Task: estimate the HSE06+D3 result for InNHBr [Pmn21].
Answer: atomic volume 15.7 Å3/atom

Experiment gives CdOHCl (P63mc) a volume of 14.87 Å³/atom (diffraction).
Q: What does DFT-r2SCAN give for trigonal CdOHCl [P3̄m1]?
A: The atomic volume is 15.8 Å3/atom.

Q: What does r2SCAN+U give for orthorhombic V₃CaO₄ [Pmma]?
A: The atomic volume is 10.9 Å3/atom.

Task: estimate the DFT-r2SCAN result for monoclinic CaThP₂O₈ [P2₁].
Answer: atomic volume 12.1 Å3/atom

Task: estimate the r2SCAN+U result for tetragonal FeAs₂O₄ [P4₂/mbc].
Answer: atomic volume 14.6 Å3/atom

Q: What does DFT-r2SCAN give for LaYbNiN [Cmcm]?
A: The atomic volume is 18.9 Å3/atom.

Task: estimate the DFT-r2SCAN result for hexagonal CrAlO₃ [P6₃/mmc].
Answer: atomic volume 9.5 Å3/atom

Task: estimate the DFT-r2SCAN result for monoclinic BeNiCoSi [P2₁].
Answer: atomic volume 10.0 Å3/atom